First-principles data

Within r²SCAN+rVV10, ZnSnN2 (P31m) is found to have a volume of 13.4 Å³ per atom.

TiAl₂ (I4₁/amd) was studied in r²SCAN, where its volume equals 15.7 Å³ per atom. Experiment gives TiAl2 (Cmmm) a volume of 16.09 Å³/atom (diffraction).

DyTm₃O₆ (Ia3̄) was studied in r²SCAN, where its volume equals 14.2 Å³ per atom.

CsY₁₈Au₃₈ (Fmm2) was studied in r²SCAN, where its volume equals 22.1 Å³ per atom.

Ca₆HfO₈ (Cmmm) was studied in HSE06, where its formation energy equals -3.10 eV per atom.

Within r²SCAN+rVV10, BaHf3Sb4 (Fmmm) is found to have a bulk modulus of 57 GPa.

Within r²SCAN+rVV10, a (103)-oriented surface of NaPaO₃ (P4/nmm) is found to have a surface energy of 0.70 J/m².

Within r²SCAN, Cu₃Sn (Cmcm) is found to have a density of 9.15 g/cm³, an energy above competing phases of 30 meV/atom, a cohesive energy of 3.71 eV/atom and a states at Fermi level of 0.23 per eV per atom. Measurements on Cu3Sn (orthorhombic Cu3Ti type, Pmmn) find a density of 8.9 g/cm³.

Within r²SCAN, Sr₃SnS₄ (I4̄3m) is found to have a net magnetic moment of 0.00 μB per atom.

A (110)-oriented surface of Mg₂ZnTe₃ (Cmc2₁) was studied in r²SCAN, where its surface energy equals 0.30 J/m².

Within r²SCAN, the (31-1) surface of La2Th3O (C2/m) is found to have a work function of 3.39 eV.

NaSr₂Ir₆Be₂B₄ (Fddd) was studied in r²SCAN, where its volume equals 15.5 Å³ per atom.

Within r²SCAN, CaNdAlTiO6 (Pc) is found to have a bulk modulus of 199 GPa.

Sr₂BiAlO₆ (P2₁/c) was studied in r²SCAN+rVV10, where its net magnetic moment equals 0.00 μB per atom.

Within r²SCAN, calcium tungsten oxide (Pbcn) (remark: with most of the surface rearranged) is found to have a mean surface energy of the equilibrium shape of 0.51 J/m², a share of the equilibrium shape on its main form of face of 64 %, a flatness of the equilibrium shape of 1.16, an elongation of the equilibrium shape of 1.03, a sphericity of the equilibrium shape of 0.88 and a formation energy of a 5 nm particle of -2.784 eV per atom.

Within constrained RPA (on r²SCAN's bands without spin), CuCl2 (Pnnm) (bands: r2scan) is found to have a repulsion U in the frontier d bands by constrained RPA of 2.3 eV, a ratio U/W of the frontier d bands by constrained RPA of 3.82 and a ratio of the cost of moving an electron between two ions to its orbitals' spread by hopping of 3.63.

Within r²SCAN, Sc6Hf2N7 (P3m1) (remark: the magnetic order is undecided) is found to have a net magnetic moment of 0.04 μB per atom.

SrScTi3SiN3 (Cmcm) was studied in r²SCAN, where its formation energy equals -1.48 eV per atom.

Ba₄La₃H₁₇ (R3̄) was studied in HSE06, where its calculated band gap equals 3.53 eV.

Within r²SCAN, a neutral O vacancy in La15Al16O48 (R32) is found to have a change of the net moment by a vacancy of 0.00 μB.

NaGaSi (P6₃/mmc) was studied in PBEsol, where its bulk modulus equals 38 GPa.

Hf₁₁N₁₂ (R3̄m) was studied in r²SCAN, where its density equals 13.06 g/cm³, its energy above competing phases equals 121 meV/atom, its cohesive energy equals 7.39 eV/atom and its states at Fermi level equals 0.30 per eV per atom.

Sr₃FeGaO₆ (Cmcm) was studied in r²SCAN+U, where its bulk modulus equals 124 GPa.

Si2O3Te (P21) was studied in r²SCAN+rVV10, where its bulk modulus equals 26 GPa.